Computed values

Within non-SCC DFTB+LJ (tight binding), a sheet of MoS2 is found to have a hole mass (harmonic mean over directions) of 0.694 m_e.

B2 AlRu (+1.5% isotropic strain within the (001) plane) was studied in PBE, where its volume equals 13.8 Å³ per atom. Experimentally, unstrained AlRu (Pm-3m) has a volume of 13.39 Å³/atom (diffraction).

Ge3Hf3N8 in #174 was studied in PET-OMAD-S (machine-learned potential), where its bulk modulus equals 141 GPa.

InAlO3 in R3 (+2.25% biaxial strain in the (0001) plane) was studied in MACE-MPA-0 (machine-learned potential), where its energy relative to the unstrained cell equals 14.72 meV/atom and its mean in-plane stress, positive in tension equals 9.081 GPa.

w-InN was studied in r2SCAN, where its volume equals 15.6 Å³ per atom. Measurements on it find a volume of 15.39 Å³/atom (diffraction).

Within LDA, ordered HgS0.75Te0.25 in #115 (Pmm2 atomic arrangement) is found to have an energy relative to the P-4m2 order of 0.002 meV/atom.

Within PET-OMAD-S (machine-learned potential), TiO2(B) is found to have an energy relative to the Pnma structure of -48.91 meV/atom.

Al4CuRh in #97 ([110] axis strained uniaxially by -2%) was studied in PBE, where its mean transverse strain equals 0.670 %.

Within PBE, cubic Laves phase YPt2 is found to have a volume of 18.9 Å³ per atom. In experiments on YPt2 (Fd-3m), the volume is 18.22 Å³/atom (diffraction).

Within PET-OMat-S (machine-learned potential), Mo2GaC MAX phase in P63/mmc (+1.5% biaxial strain in the (0001) plane) is found to have an energy relative to the unstrained cell of 4.545 meV/atom and a mean in-plane stress, positive in tension of 3.451 GPa.

In2Ca3As4 in #58 (+1.5% isotropic strain within the (010) plane) was studied in MACE-MPA-0 (machine-learned potential), where its volume equals 27.1 Å³ per atom.

HfWN2 in P-6m2 (-1.6% uniaxial strain along [0001]) was studied in PET-MAD-S 1.6 (machine-learned potential), where its energy relative to the unstrained cell equals 4.478 meV/atom and its uniaxial stress, positive in tension equals -8.285 GPa.

Within PBEsol, kappa-carbide AlFe3C is found to have a transverse speed of sound in a polycrystal of 3.989 km/s and an elastic Debye temperature of 608.9 K.

NiCoO2 in #10 (-1% isotropic strain within the (010) plane) was studied in rigid-ion Morse (force field), where its volume equals 9.2 Å³ per atom.

Cd3SnBr8 in #187 was studied in LDA, where its lowest optical phonon at the zone centre (negative if imaginary) equals -39.41 cm⁻¹.

Within HSE06, ordered Sc0.5Al0.5N in #166 is found to have a theoretical band gap of 1.92 eV.

cubic AlSb was studied in PBEsol, where its bulk modulus equals 54 GPa. In the lab, it shows a bulk modulus of 58.2 GPa (zincblende).

Within revPBE, 3R-NbS2 in R3m is found to have a density of states within about 0.2 eV of the Fermi level of 0.860 states/eV per atom and a mean Fermi velocity of 2.482 10⁵ m/s.

MoWAl2N4 in P3m1 (-1.5% uniaxial strain along [0001]) was studied in SevenNet-0 (machine-learned potential), where its energy relative to the unstrained cell equals 2.164 meV/atom and its uniaxial stress, positive in tension equals -3.853 GPa.

Within WC, TiSiO4 in P2 (+4.5% shear strain between [100] and [001]) (remark: doubtful) is found to have a hole mass (harmonic mean over directions) of 3.089 m_e.

Within PBE, Ge2CO6 in #5 (keeping the Si2CO6 lattice) is found to have a theoretical band gap of 3.65 eV.

Within PBE, Ga3CuSm in #119 is found to have a lattice constant a of 4.227 Å, a lattice constant c of 10.72 Å, a density of 7.337 g/cm³ and a mean distance to the nearest neighbour of 2.673 Å.

LiCaGaAs2 in P3m1 was studied in PBEsol, where its volume equals 20.8 Å³ per atom.

Within EAM (force field), Ni5PtFe4 in #10 is found to have a lowest optical phonon at the zone centre (negative if imaginary) of 62.66 cm⁻¹.